DFT results

With PBEsol, we obtain for ScIn2AlGaN5 [Cm] an incompressibility of 157 GPa.
Calculations on K4Si2AsP3 [Cm] with MACE-MPA-0+D3(BJ) (machine-learned potential) yield an incompressibility of 33 GPa.
Calculations on Pt8Pd [I4/mmm] with PBEsol yield an incompressibility of 280 GPa.
With PBEsol, we obtain for Ta3Nb2V2N7 [P3m1] an incompressibility of 347 GPa.
With PET-OMat-S (machine-learned potential), we obtain for CaPt3P [I4mm] an incompressibility of 138 GPa.
Calculations on Ti5Ru3 [P4/mmm] with PBEsol yield an incompressibility of 192 GPa.
Calculations on BaSr2AlO [P4/mmm] with PBEsol yield an incompressibility of 41 GPa.
With PET-OMat-S (machine-learned potential), we obtain for V4W [R-3m] an incompressibility of 189 GPa.
With PET-OMat-S (machine-learned potential), we obtain for La8As3NS3 [R-3m] an incompressibility of 63 GPa.
Calculations on WRu2Zn [P4/mmm] with MACE-MPA-0 (machine-learned potential) yield an incompressibility of 238 GPa.
With PBEsol, we obtain for Zr2IrP [P21/m] an incompressibility of 175 GPa.
Calculations on Zn2CuAl2Te6 [P1] with PET-OMat-S (machine-learned potential) yield an incompressibility of 31 GPa.
Calculations on CaLa2AgAu5 [Amm2] with PBEsol yield an incompressibility of 72 GPa.
With PET-OMat-S (machine-learned potential), we obtain for Ba2Cu4Zn5 [C2/m] an incompressibility of 44 GPa.
Calculations on YbNbO4 [I41/amd] with PBEsol yield an incompressibility of 147 GPa.
Calculations on V2RhPd2 [I4/mmm] with PBEsol yield an incompressibility of 229 GPa.
With PET-MAD-S 1.6 (machine-learned potential), we obtain for CaYSn2 [P4/mmm] an incompressibility of 48 GPa.
With PBEsol, we obtain for ZrPdAg [I4mm] an incompressibility of 150 GPa.
Calculations on YCoSi [P4/nmm] with PET-OMat-S (machine-learned potential) yield an incompressibility of 90 GPa.
With HSE06, we obtain for AlGaTeSe4 [I-4] an incompressibility of 17 GPa.
With rVV10, we obtain for SrS2O6 [R3] an incompressibility of 10 GPa.
Calculations on Co3Ga2Al2 [R-3m] with PBEsol yield an incompressibility of 161 GPa.
With rVV10, we obtain for TaNbI6Br2 [C2] an incompressibility of 20 GPa.
Calculations on CdHgSSe [Pmn21] with PBEsol yield an incompressibility of 55 GPa.
Calculations on CsAgS3 [C2/c] with PBEsol yield an incompressibility of 17 GPa.
Calculations on Ta4GaC3 [P63/mmc] with HSE06 yield an incompressibility of 259 GPa.
With PBEsol, we obtain for Au3TaSe2S2 [Cmm2] an incompressibility of 39 GPa.
With MACE-MPA-0 (machine-learned potential), we obtain for ordered Sc0.625Al0.375N [R-3m] an incompressibility of 217 GPa.
With MACE-MPA-0 (machine-learned potential), we obtain for Hf12CoPt3 [Fm-3] an incompressibility of 128 GPa.
With EAM (force field), we obtain for Fe2CoNi [R3m] (remark: doubtful: the cell is unstable against strain in DFT) an incompressibility of 139 GPa.
With PET-OMat-S (machine-learned potential), we obtain for BaCu2Sb2Se6 [P-1] an incompressibility of 14 GPa.
In the lab, TeO2 (P41212) shows a bulk modulus of 45.3 GPa (single crystal, 303 K, resonant ultrasound spectroscopy). With r2SCAN, we obtain for α-TeO2 [P41212] an incompressibility of 42 GPa.